compound & space group & system & method & result & observed \\
\hline
Mg2TiSiN4 & Pmn21 & - & HSE06 & lattice constant a 6.367 Å; lattice constant b 5.687 Å; lattice constant c 5.044 Å & - \\
wolframite-type magnesium molybdate & - & - & HSE06 & lattice constant a 4.688 Å; lattice constant b 5.694 Å; lattice constant c 4.875 Å; density 4.703 g/cm³; mean distance to the nearest neighbour 1.845 Å; mean distance from Mg to its 6 nearest neighbours 2.104 Å & - \\
FeCo$_3$Pt$_4$ & I4/mmm & - & PBEsol & lattice constant a 5.332 Å; lattice constant c 7.367 Å & - \\
BaCo$_2$Ge$_2$ & I4/mmm & - & PBEsol & lattice constant a 3.962 Å; lattice constant c 11.98 Å; density 7.074 g/cm³; mean distance to the nearest neighbour 2.509 Å; shortest distance between two atoms 2.300 Å & a = 4.086, c = 11.779 Å (X-ray diffraction) \\
La3YO6 & R-3 & - & r2SCAN & lattice constant a 10.14 Å; lattice constant c 11.79 Å & - \\
Hf$_3$Rh$_2$PdGaAl$_2$ & Cm & cobalt replacing rhodium (Co$_{Rh}$), 1 of 6 replaced & r2SCAN & lattice constant a 7.239 Å; lattice constant b 12.41 Å; lattice constant c 3.347 Å; mean distance from the doped site to its 9 nearest neighbours 2.681 Å; change in volume per atom -1.050 % & - \\
InGa$_4$PSb$_4$ & R3m & - & r2SCAN & lattice constant a 4.305 Å; lattice constant c 52.94 Å; density 5.345 g/cm³; mean distance to the nearest neighbour 2.615 Å; shortest distance between two atoms 2.551 Å & - \\
alpha-tin(II) sulfide & - & bromine replacing sulfur (Br$_{S}$), 1 of 16 replaced & r2SCAN & lattice constant a 11.38 Å; lattice constant b 3.918 Å; lattice constant c 4.648 Å; mean distance from the doped site to its 3 nearest neighbours 3.037 Å; change in volume per atom 1.015 % & - \\
HfPd$_3$Te$_7$Se & P3m1 & - & r²SCAN+rVV10 & lattice constant a 3.988 Å; lattice constant c 22.48 Å & - \\
SrAuSbTe$_3$ & P2$_1$/m & - & HSE06 & lattice constant a 8.980 Å; lattice constant b 4.422 Å; lattice constant c 9.746 Å; density 6.895 g/cm³; mean distance to the nearest neighbour 2.978 Å; β of the conventional cell 100.9 ° & - \\
Cd$_2$ZnSeTe$_2$ & P3m1 & - & r2SCAN & lattice constant a 4.425 Å; lattice constant c 21.83 Å & - \\
Cs$_2$MoF$_6$ & P$\bar{3}$m1 & - & r2SCAN & lattice constant a 6.270 Å; lattice constant c 5.020 Å & - \\
silicon carbide & P4$_2$/mnm & - & r2SCAN & lattice constant a 5.287 Å; lattice constant c 3.075 Å; density 3.098 g/cm³; mean distance to the nearest neighbour 1.859 Å; mean distance from Si to its 4 nearest neighbours 1.882 Å & SiC (phase not stated): density = 3160 kg/m³, or 3.16 g/cm³ (293 K, high purity) \\
Fe3PtPdNi3 & P4mm & Co substituting for Pd, 1 in 4 & r2SCAN & lattice constant a 3.630 Å; lattice constant c 7.426 Å; mean distance from the doped site to its 12 nearest neighbours 2.550 Å; change in volume per atom -1.303 % & - \\
PtPdF$_5$ & C2/c & iridium replacing platinum (Ir$_{Pt}$), 1 of 4 replaced & r2SCAN & lattice constant a 7.794 Å; lattice constant b 11.32 Å; lattice constant c 5.324 Å; mean distance from the doped site to its 4 nearest neighbours 1.933 Å; change in volume per atom -1.651 % & - \\
Y$_4$AsPSe$_2$ & P2/m & - & r2SCAN & lattice constant a 7.034 Å; lattice constant b 4.061 Å; lattice constant c 7.097 Å & - \\
Sc$_3$UCo$_6$Ge$_2$ & P3m1 & silicon replacing germanium (Si$_{Ge}$) (site 1 of 2), 16.7% Si substitution & r2SCAN & lattice constant a 5.041 Å; lattice constant c 7.547 Å; mean distance from the doped site to its 6 nearest neighbours 2.376 Å; change in volume per atom -0.509 % & - \\
Mg$_3$Ir$_2$Cu & C2/m & gold replacing iridium (Au$_{Ir}$), 1 of 8 replaced & r2SCAN & lattice constant a 4.354 Å; lattice constant b 13.11 Å; lattice constant c 3.148 Å; mean distance from the doped site to its 14 nearest neighbours 2.899 Å; change in volume per atom 1.469 % & - \\
Pt$_2$Si$_3$ & P6$_3$/mmc & rhodium replacing silicon (Rh$_{Si}$) (6-fold site), 4.17% Rh substitution & r2SCAN & lattice constant a 3.910 Å; lattice constant c 12.03 Å; mean distance from the doped site to its 6 nearest neighbours 2.689 Å; change in volume per atom 0.178 % & - \\
BeZn$_2$STe$_2$ & P6$_3$mc & chlorine replacing sulfur (Cl$_{S}$), 1 of 8 replaced & r2SCAN & lattice constant a 4.078 Å; lattice constant c 19.89 Å; mean distance from the doped site to its nearest neighbour 2.098 Å; change in volume per atom 1.406 % & - \\
SnGe$_2$SiSe$_8$ & P$\bar{4}$ & tellurium replacing selenium (Te$_{Se}$) (next to 1 Ge and 1 Si), 1 of 16 replaced & r2SCAN & lattice constant a 6.026 Å; lattice constant c 9.739 Å; mean distance from the doped site to its 2 nearest neighbours 2.541 Å; change in volume per atom 2.050 % & - \\
NiAs-type aluminum arsenide & P6$_3$/mmc & sodium replacing aluminum (Na$_{Al}$), 6.25% Na substitution & r2SCAN & lattice constant a 3.772 Å; lattice constant c 5.962 Å; mean distance from the doped site to its 6 nearest neighbours 2.759 Å; change in volume per atom 1.445 % & - \\
ScHfSb & P4/nmm & - & r2SCAN & lattice constant a 4.195 Å; lattice constant c 7.779 Å & - \\
GeSiO$_4$ & I4$_1$md & - & PBEsol & lattice constant a 6.096 Å; lattice constant c 5.576 Å; density 5.280 g/cm³; mean distance to the nearest neighbour 1.791 Å; mean distance from Si to its 6 nearest neighbours 1.805 Å & - \\